crystal; space group; system; functional; result; observed
Hg5Se4Te; R3m; -3% biaxial strain in the (0001) plane; r2SCAN; "a 4.302 Å; cell parameter along the c axis 55.81 Å; density 8.053 g/cm3; mean nearest-neighbour distance 2.665 Å; shortest Te nearest-neighbour distance 2.785 Å; distance from tellurium to the furthest atom in its first coordination sphere 2.812 Å"; -
Zn4S3Se; P-4m2; -; PBEsol; "a 3.841 Å; cell parameter along the c axis 10.86 Å; density 4.528 g/cm3; mean nearest-neighbour distance 2.341 Å"; -
IrCo8; I4/mmm; at 16 GPa; PBEsol; "a 7.305 Å; cell parameter along the c axis 3.448 Å; density 11.98 g/cm3; mean nearest-neighbour distance 2.379 Å; shortest Co nearest-neighbour distance 2.364 Å; distance from cobalt to the furthest atom in its first coordination sphere 2.503 Å"; -
C8H6N2O2S4; P-1; at 2 GPa; HSE06+D3; "a 4.611 Å; lattice parameter b 5.358 Å; cell parameter along the c axis 10.20 Å; density 1.945 g/cm3; mean nearest-neighbour distance 1.290 Å; shortest S nearest-neighbour distance 1.627 Å"; C8H6N2O2S4 (P-1): a = 4.733, b = 5.627, c = 10.879 Å (single crystal, 298 K, single-crystal X-ray diffraction, on the paper's own axes)
bismuthinite (bismuth sulfide); Pnma; -; r²SCAN+D3(BJ); "a 11.35 Å; lattice parameter b 3.982 Å; cell parameter along the c axis 11.07 Å; density 6.829 g/cm3; mean nearest-neighbour distance 2.654 Å"; a = 11.322 Å (powder X-ray diffraction, on the paper's own axes), density = 6.7 g/cm³
Fe6GaGe; P4/mmm; +3% biaxial strain in the (001) plane; PBEsol; "a 3.701 Å; cell parameter along the c axis 6.859 Å; density 8.440 g/cm3; mean nearest-neighbour distance 2.521 Å; shortest Fe nearest-neighbour distance 2.519 Å; distance from iron to the furthest atom in its first coordination sphere 2.617 Å"; -
Nb2SSeTe2; P3m1; -0.5% biaxial strain in the (0001) plane; r²SCAN+rVV10; "a 3.530 Å; cell parameter along the c axis 26.81 Å; density 6.337 g/cm3; mean nearest-neighbour distance 2.622 Å; shortest Se nearest-neighbour distance 2.584 Å; distance from selenium to the furthest atom in its first coordination sphere 2.585 Å"; -
Cu2ZnCl4; I-42m; -; HSE06; "a 5.511 Å; cell parameter along the c axis 10.60 Å; density 3.450 g/cm3; mean nearest-neighbour distance 2.309 Å"; -